Simulation summary

VSe2 in P-3m1 / DFT (LDA) (remark: not the ground state; doubtful) / DOS at the Fermi level: 0.826 states/eV per atom / mean carrier speed at the Fermi energy: 3.139 10⁵ m/s
Pt2PdNiSi4 in Pm / PET-OMat-S (machine-learned potential) / ΔHf: -0.57 eV atom⁻¹
Pb2SnTiO6 in P4mm / PBE+U / mh* (harmonic average over directions): 0.647 m₀
Al2PAs in P3m1 / HSE06@PBE / calculated Eg: 2.39 eV
AgBPb in P63/mmc / DFT-PBEsol / ΔHf: 1.11 eV atom⁻¹
GeSi2O6 in C2, +4.5% shear strain between [010] and [100] / PET-OMat-S (machine-learned potential) / strain energy per atom: 2.623 meV atom⁻¹ / shear stress σs: 1.388 GPa
LaAuCoGe2 in I-4m2 / RPBE / calculated Eg: 0.00 eV
Sr2ZrPbO6 in P4/mmm / DFT (LDA) / ΔHf: -2.85 eV atom⁻¹
Ga2PAs in Pmc21, [010] axis strained uniaxially by +3.6% / GFN1-xTB (tight binding) / volume per atom: 23.6 Å³/atom
cotunnite-type ZrO2 / WC / calculated minimum direct energy gap: 2.893 eV [experimental value: ZrO2 (monoclinic, P21/c): smallest direct gap 5.3 eV (electron energy loss spectroscopy)]
Ge3Si3N8 in C2, +3% isotropic strain within the (001) plane / DFT-PBEsol / average electron effective mass: 0.32 m₀
Mg3CdZn2O6 in P3m1, -1% isotropic strain within the (0001) plane / DFT-PBE / strain energy per atom: 1.424 meV atom⁻¹ / mean in-plane normal stress in the tension-positive convention: -1.800 GPa
infinite-layer SrCuO2 in P4/mmm / AM05 / ΔHf: -1.85 eV atom⁻¹
DyHf2Zr in Pmm2 / DFT-r2SCAN / average DOS within approximately ±0.2 eV of the Fermi level: 1.076 states/eV per atom / mean carrier speed at the Fermi energy: 2.034 10⁵ m/s / spin polarization ratio near the Fermi energy: -37.18 % / largest single-site spin moment (m_max): 4.792 Bohr magnetons
CaZn2Ga2 in P4/nmm / DFT-PBE / volume per atom: 19.7 Å³/atom
Zn3HgTe4 in Amm2, Imm2 order / Stillinger-Weber (force field) / volume per atom: 29.6 Å³/atom
Ba2Si in Pnma / SevenNet-0+D3(BJ) (machine-learned potential) (remark: doubtful: it relaxed to a cell whose proportions differ from the given one's by over 8%) / volume per atom: 37.5 Å³/atom
SnTiSi2O8 in Cmmm / DFT-PBE / lowest zone-center optical phonon frequency (negative if imaginary): 137.7 cm^-1
CdZnSSe in P3m1 / PET-OMat-S (machine-learned potential) / single-crystal elastic constant C44: 18.86 GPa / ν (Hill average): 0.325 / longitudinal acoustic velocity (polycrystalline average): 4.072 km/s / transverse wave speed cT in a polycrystalline solid: 2.075 km/s / θD^el: 237.2 K
BaZrS3 in Pnma, lattice parameters set to BaZrSe3 values / DFT-r2SCAN / G_Hill: 20.74 GPa / Young's modulus E in the Hill approximation: 50.05 GPa / ν (Hill average): 0.206 / longitudinal acoustic velocity (polycrystalline average): 3.809 km/s / transverse wave speed cT in a polycrystalline solid: 2.317 km/s [experimental value: unstrained BaZrS3 (Pnma): Young's modulus 84.2 GPa (single crystal, nanoindentation)]
RuCo11 in Pmm2 / DFT-PBE / average DOS within approximately ±0.4 eV of the Fermi level: 1.095 states/eV per atom / spin polarization ratio near the Fermi energy: -37.10 % / largest single-site spin moment (m_max): 1.722 Bohr magnetons
CoCuAl in F-43m / PET-OMat-S (machine-learned potential) / bulk modulus B0: 120 GPa
LiAgIn2S4 in I-4 / PET-OMAD-S (machine-learned potential) / lowest zone-center optical phonon frequency (negative if imaginary): 56.13 cm^-1
Li2TaNbO6 in R-3, [1-100] axis strained uniaxially by +2% / DFT-PBEsol / volume per atom: 10.7 Å³/atom